Calculated properties

Calculations on tetragonal Al3CuNiPt3 [I4mm] (+2% biaxial strain in the (100) plane, other dimensions held) with r²SCAN yield a DOS within ~0.4 eV of E_F of 0.438 states/eV per atom, an elastic strain energy of 11.94 meV atom⁻¹ and an average in-plane stress (tensile positive) of 6.573 GPa.
Calculations on IrPt [R-3m] with GGA-PBEsol yield a calculated E_g of 0.00 eV.
With PET-OMat-S (machine-learned potential), we obtain for antiperovskite InLa3N [Pm-3m] a lowest Γ-point phonon frequency excluding acoustic modes (imaginary reported as negative) of 78.84 cm-1.
Calculations on orthorhombic AgCu3V6 [Amm2] (+2% biaxial strain in the (100) plane) with r²SCAN yield a length of lattice vector a of 4.231 Å, a lattice constant b of 4.387 Å, a unit cell dimension c of 14.51 Å, a D_calc of 7.450 g/cm³, an avg. NN distance r_NN of 2.539 Å and a smallest first-neighbour distance of silver of 2.561 Å.
With PET-OMAD-S+D3(BJ) (machine-learned potential), we obtain for C10H9BrClNO2 [P21] an average volume per atom of 10.1 Å³/atom. In the lab, it shows a volume of 10.69 Å³/atom (110 K, diffraction).
Calculations on trigonal BaGe2 [P-3m1] with HSE (remark: doubtful: it includes the strain energy of another functional's geometry) yield a formation enthalpy of -0.55 eV per atom.
With MACE-MPA-0 (machine-learned potential), we obtain for Fe2Co [I4/mmm] a G_Hill of 105.5 GPa, a VRH Young's modulus of 272.9 GPa, an isotropic Poisson ratio (VRH) of 0.294, a v_L (polycrystal) of 6.692 km s⁻¹, a transverse elastic wave velocity in the polycrystal of 3.617 km s⁻¹ and a Θ_D (elastic) of 529.2 K.
Calculations on monoclinic AlN6Sc4Y [P2/m] with GGA-PBEsol yield a formation enthalpy of -1.82 eV per atom.